Simulation summary

L10 MnGa
functional: DFT (PBE)
density of states within about 0.2 eV of the Fermi energy: 0.486 states/eV per atom
mean Fermi speed: 5.016 10⁵ m/s
spin polarization ratio near the Fermi energy: -29.57 %
largest local spin magnetic moment μ_spin: 2.575 μ_B

L10 iron palladium in P4/mmm, no. 123
functional: DFT (PBEsol)
density of states within about 0.2 eV of the Fermi energy: 0.636 states/eV per atom
mean Fermi speed: 4.853 10⁵ m/s
spin polarization ratio near the Fermi energy: -55.98 %
largest local spin magnetic moment μ_spin: 2.867 μ_B
experiment: ordered moment = 3.01 μB (for Fe, extrapolated from room temperature to 0 K, by neutron diffraction)

D023 ZrAl3 in I4/mmm, at 6 GPa
functional: r2SCAN meta-GGA
density of states within about 0.2 eV of the Fermi energy: 0.244 states/eV per atom
melting point: 2182 K
experiment: ZrAl3 (I4/mmm) at ambient pressure: melting point = 1580 °C

rhombohedral HfTi4C2N3 in R3m, no. 160, (0001) in-plane biaxial strain of -1%
functional: DFT (PBEsol)
density of states within about 0.2 eV of the Fermi energy: 0.281 states/eV per atom
strain energy per atom: 3.858 meV atom⁻¹
average of the two in-plane principal stresses (tension taken as positive): -6.093 GPa

GdN in Fm-3m, -1.5% biaxial strain in the (001) plane
functional: DFT (PBE)
density of states within about 0.2 eV of the Fermi energy: 0.061 states/eV per atom
spin polarization ratio near the Fermi energy: 70.71 %
largest local spin magnetic moment μ_spin: 6.940 μ_B
experiment: GdN (Fm-3m): ordered moment = 7 μB (film, 79.4 nm, for Gd, SQUID saturation magnetisation)

HfZrCo6B in P4mm, -2.4% biaxial strain in the (100) plane
functional: DFT (PBE)
density of states within about 0.2 eV of the Fermi energy: 0.686 states/eV per atom
spin polarization ratio near the Fermi energy: -57.85 %
largest local spin magnetic moment μ_spin: 0.799 μ_B
strain energy per atom: 16.34 meV atom⁻¹
average of the two in-plane principal stresses (tension taken as positive): -9.476 GPa

orthorhombic NaAuCl2 in Amm2, no. 38, external pressure of 3 GPa
functional: DFT-LDA
density of states within about 0.2 eV of the Fermi energy: 0.081 states/eV per atom

orthorhombic FeCoPdNi in Pmmm, no. 47, (100) in-plane biaxial strain of +3%
functional: DFT (PBE)
density of states within about 0.2 eV of the Fermi energy: 0.670 states/eV per atom
mean Fermi speed: 3.797 10⁵ m/s
spin polarization ratio near the Fermi energy: -52.28 %
largest local spin magnetic moment μ_spin: 2.858 μ_B

hexagonal Ni2OS in P-6m2, no. 187, external pressure of 10 GPa
functional: AM05
density of states within about 0.2 eV of the Fermi energy: 0.519 states/eV per atom

tetragonal SbSe3 in P4/mmm, no. 123, +1.8% shear, axes [001] and [100]
functional: PBEsol+D3+SOC
density of states within about 0.2 eV of the Fermi energy: 0.556 states/eV per atom

AlNbCSi in R3m, on the lattice of VNbCSi
functional: r2SCAN meta-GGA
density of states within about 0.2 eV of the Fermi energy: 0.271 states/eV per atom
mean Fermi speed: 6.175 10⁵ m/s

rhombohedral PbSiGe2 in R3m, no. 160
functional: DFT (PBE)
density of states within about 0.2 eV of the Fermi energy: 0.160 states/eV per atom
mean Fermi speed: 6.087 10⁵ m/s